First-principles data

Within r2SCAN meta-GGA, Nb₂W₅Mo₅ (C2/m, #12) is found to have an ε2^inter(3 eV) of 23 and an ε2^inter(5 eV) of 25.
Cu₄Au₅In (P4/mmm, #123) was studied in r2SCAN meta-GGA, where its ρ × λ (worst axis) equals 11.7 ×10⁻¹⁶ Ω m².
AgBi₃ (Imm2, #44) was studied in r2SCAN+rVV10, where its spectral position of the reflectivity minimum equals 420 nm and its minimum reflectance of the dip equals 63 %.
Within r2SCAN meta-GGA, TlSrRhF₆ (Imma, #74) is found to have a Rh–F nearest-neighbor distance of 1.97 Å, a Sr–F nearest-neighbor distance of 2.37 Å and a Tl–F nearest-neighbor distance of 2.85 Å.
Within r2SCAN meta-GGA, Y4Zn (C2/m) is found to have an electron population outside the atomic regions per formula unit of 0.19.
AuInGa (F-43m) was studied in r2SCAN meta-GGA, where its 4s orbital population per Ga atom (occupied states) equals 1.3, its occupied Ga 4s band center relative to the Fermi level equals -5.95 eV, its 4p orbital population per Ga atom (occupied states) equals 2.1 and its occupied Ga 4p band center relative to the Fermi level equals -3.57 eV.
BiMn₄Se₈ (R3̄m, #166) was studied in r2SCAN+rVV10, where its magnetization M equals 1.15 μB per atom.
Within r2SCAN meta-GGA, Ca₂Pd₆GeB (R3̄m, #166) is found to have a DOS at the Fermi level of 0.36 per eV per atom.
Na₃SmBr₆ (R3̄, #148) was studied in HSE06 hybrid DFT (remark: 4f levels left out), where its calculated minimum direct band gap equals 5.70 eV.
Na₂SrMnBr₆ (R3, #146) was studied in HSE06 hybrid DFT, where its calculated minimum direct band gap equals 5.07 eV.
Within r2SCAN meta-GGA, LaCuGe₃ (P2/m, #10) is found to have a mean Bader effective charge QB of La of 1.48 e, a mean Bader effective charge QB of Cu of -0.22 e and a mean Bader effective charge QB of Ge of -0.42 e.
CaCrO(AsO₄) (C2/c, #15) was studied in r2SCAN+U (remark: elastically unstable), where its mass density equals 4.31 g cm⁻³.
Within r2SCAN+rVV10, C14H15NOS (Pc) is found to have a 2p orbital population per N atom (occupied states) of 4.0, a N 2p-band center vs. VBM (occupied states) of -5.68 eV, a 3p orbital population per S atom (occupied states) of 4.0 and a S 3p-band center vs. VBM (occupied states) of -2.10 eV.
Within HSE06 hybrid DFT, calcia (P6₃/mmc, #194) is found to have a calculated minimum direct band gap of 4.58 eV and a calculated band gap including spin-orbit coupling of 4.58 eV. In the lab, CaO (Fm-3m) shows a smallest direct gap of 7.08 eV (assigned to Γ though others put the least direct gap at X, at an unstated temperature). In the lab, CaO (rocksalt, Fm-3m) shows a band gap of 6.9 eV.
Within r2SCAN+rVV10, LiUI₄Br₂ (C2/m, #12) is found to have a mean Bader effective charge QB of Li of 0.90 e, a mean Bader effective charge QB of U of 2.05 e, a mean Bader effective charge QB of I of -0.46 e and a mean Bader effective charge QB of Br of -0.56 e.
Within r2SCAN meta-GGA, TiPd₆In₅ (Cmmm, #65) is found to have a Bader volume averaged over Ti sites of 10.3 Å^3, a Bader volume averaged over Pd sites of 18.8 Å^3 and a Bader volume averaged over In sites of 16.5 Å^3.
KPdRhF6 (Imma) was studied in HSE06 hybrid DFT, where its calculated band gap Eg equals 3.19 eV.
Cs₃Rb(TeO₃)₂ (P3̄m1, #164) was studied in r2SCAN+rVV10, where its volume equals 24.8 Å3/atom.
cuprous nitrate (R3̄c, #167) was studied in r2SCAN meta-GGA, where its Bader volume averaged over Cu sites equals 10.4 Å^3, its Bader volume averaged over N sites equals 5.6 Å^3 and its Bader volume averaged over O sites equals 11.2 Å^3.
Within r2SCAN meta-GGA, PbBiIO6 (P312) is found to have a calculated minimum direct band gap of 2.42 eV and a calculated band gap including spin-orbit coupling of 1.89 eV.
Within r2SCAN+rVV10, tin sesquiselenide (R3̄m, #166) is found to have a ΔHf of -0.43 eV atom⁻¹.
Within r2SCAN+U, Fe4(PO4)3(OH)3 (C2/c) is found to have an energy above the hull (EAH) of 0.0 meV/atom and a mass density of 3.50 g cm⁻³.
Within r2SCAN meta-GGA, Ta4Nb3Co6 (R-3m) is found to have a cobalt electric field gradient (Vzz) of -2.20 ×10²¹ V/m², an asymmetry parameter η of the Co EFG tensor of 0.14, an absolute value of eQV_zz/h at the cobalt nucleus of 22.4 MHz and a highest NQR transition frequency for Co of 4.79 MHz.
Within r2SCAN meta-GGA, SrIrZn₂ (Cmcm, #63) is found to have a volume of 21.4 Å3/atom.